Simulation summary

Within G0W0 from r2SCAN, plus r2SCAN's shift by spin-orbit coupling, Bi$_{2}$WO$_{6}$ (Pca2$_{1}$) (based on the r2SCAN crystal structure) is found to have a theoretical band-gap energy of 3.66 eV.

In experiments on BaSnS2 (P21/c), the band gap is 2.4 eV (monoclinic). Within r2SCANh, BaSnS$_{2}$ (P2$_{1}$/c) (using the r2SCAN-rVV10 relaxed structure) is found to have a theoretical band-gap energy of 2.51 eV.

α-BeH2 (Ibam) was studied in r2SCANh, where its theoretical band-gap energy equals 6.72 eV.

As measured, ZrO2 (P42/nmc) has a band gap of 5.8 eV (tetragonal). t-ZrO$_{2}$ was studied in HSEsol, where its theoretical band-gap energy equals 5.68 eV.

In the lab, SnS2 (P-3m1) shows a band gap of 2.2 eV (2H, indirect). 2H-SnS$_{2}$ (using the r2SCAN-rVV10 relaxed structure) was studied in G0W0 from PBE, where its theoretical band-gap energy equals 2.38 eV.

In the lab, InSb2Se4Br (C2/m) shows a band gap of 1.35 eV (UV-vis diffuse reflectance). Within QSGW, InSb2Se4Br (C2/m) (on the r2SCAN+rVV10 structure) is found to have a theoretical band-gap energy of 1.92 eV.

Measurements on In2Te3 (ZnS type, F-43m) find a band gap of 1.02 eV (298 K). In$_{2}$Te$_{3}$ (Imm2) (using the r2SCAN-rVV10 relaxed structure) was studied in r2SCANh, where its theoretical band-gap energy equals 1.05 eV.

Experiment gives Rb4Ge(P2S6)2 (monoclinic) a band gap of 3.0 eV. Rb4Ge(P2S6)2 (C2/c) was studied in HSE06+D3, where its theoretical band-gap energy equals 3.15 eV.